First-principles data

Compound; Symmetry; System; Method; Cell volume per atom [Å^3/atom]; observed
fluorite-type AuIn2; -; -; MS2; 22.9; volume 22.91 Å³/atom (diffraction)
CsGaSbH; P3m1, no. 156; -; WC; 27.6; -
Ga3AlPAs3; R3m, no. 160; +2.4% biaxial strain parallel to (11-20); HSE06; 23.1; -
zirconium niobium aluminum carbide (ZrNbAlC); P6_3mc, no. 186; -; LDA; 15.2; -
vanadium copper rhenium arsenide (V4CuRe3As4); I4mm, no. 107; -; PET-MAD-S 1.6 (machine-learned potential); 14.5; -
hafnium titanium oxide (Hf3TiO8); P-43m, no. 215; -; r2SCAN; 10.7; -
platinum indium carbide (Pt3InC); Pm-3m, no. 221; -; PBEsol; 14.8; -
Ti2CGe MAX phase; -; +1% biaxial strain parallel to (10-10); MACE-MPA-0 (machine-learned potential); 13.6; -